According to PET-OMat-S (machine-learned potential), ZnMg$_{7}$Se$_{6}$Te$_{2}$ (No. 38) has a bulk modulus of 42 GPa.
According to MACE-MPA-0+D3(BJ) (machine-learned potential), SrBaOSe (No. 123) has a bulk modulus of 48 GPa.
According to GGA-PBEsol, GdOBr (P4/nmm) has a bulk modulus of 31 GPa.
According to SevenNet-l3i5 (machine-learned potential), PtCo$_{5}$Fe$_{6}$ (No. 47) (remark: doubtful: it relaxed to a cell whose proportions differ from the given one's by over 8%) has a bulk modulus of 133 GPa.
At the GGA-PBEsol level, Al$_{3}$NPAs (No. 44) shows a bulk modulus of 102 GPa.
According to MACE-MPA-0 (machine-learned potential), MgCuO2 (P3m1) has a bulk modulus of 123 GPa.
At the Tersoff (force field) level, SiGe (P63mc) (started as P63mc) shows a bulk modulus of 86 GPa.
According to MACE-MPA-0 (machine-learned potential), Ta$_{2}$SrBaO$_{6}$ (No. 123) has a bulk modulus of 171 GPa.
According to GGA-PBE, ordered RbBr$_{0.75}$Cl$_{0.25}$ (No. 221) has a bulk modulus of 12 GPa.
At the MACE-MPA-0 (machine-learned potential) level, ZnAgMn$_{6}$N$_{2}$ (No. 123) shows a bulk modulus of 124 GPa.
At the SevenNet-l3i5 (machine-learned potential) level, In$_{4}$P$_{3}$N (No. 215) shows a bulk modulus of 60 GPa.
At the PET-OMat-S+D3(BJ) (machine-learned potential) level, ordered Sc$_{0.5}$In$_{0.5}$N (No. 115) shows a bulk modulus of 132 GPa.
According to rVV10, β-germanium telluride has a bulk modulus of 47 GPa. When GeTe (rhombohedral, R3m) is measured, the bulk modulus is 38.7 GPa (ceramic, 300 K, derived from ultrasonic sound velocities).
At the PBE+D3 level, wurtzite InSb (P63mc) shows a bulk modulus of 42 GPa. In the lab, InSb (zincblende, F-43m) shows a bulk modulus of 46 GPa.
According to r²SCAN, RuTi (Pm-3m) (on the lattice of RuAl) has a bulk modulus of 326 GPa.
According to LDA, PtIrMo$_{4}$Nb$_{2}$ (No. 6) has a bulk modulus of 283 GPa.
According to GGA-PBE, face-centered cubic gold has a bulk modulus of 141 GPa. As measured, it has a bulk modulus of 173.2 GPa (298 K, isothermal).
According to MACE-MPA-0 (machine-learned potential), NbWAl10 (P312) has a bulk modulus of 143 GPa.
At the PET-OMat-S (machine-learned potential) level, InGa3P3Sb (Pmm2) shows a bulk modulus of 59 GPa.
According to PET-OMat-S (machine-learned potential), cubic perovskite NbBaO$_{3}$ has a bulk modulus of 160 GPa.
According to MACE-MPA-0 (machine-learned potential), Li2SnN2 (P-3m1) has a bulk modulus of 100 GPa.
According to GGA-PBEsol, AlBNP (No. 156) has a bulk modulus of 171 GPa.
According to r²SCAN, Ta (Im-3m) has a bulk modulus of 204 GPa. In experiments on Ta (Im-3m), the bulk modulus is 200 GPa (298 K, isothermal).
According to GGA-PBE, rutile titanium dioxide has a bulk modulus of 207 GPa. Measurements on it find a bulk modulus of 213.6 GPa (rutile, single crystal, 298 K, isothermal, ultrasonic).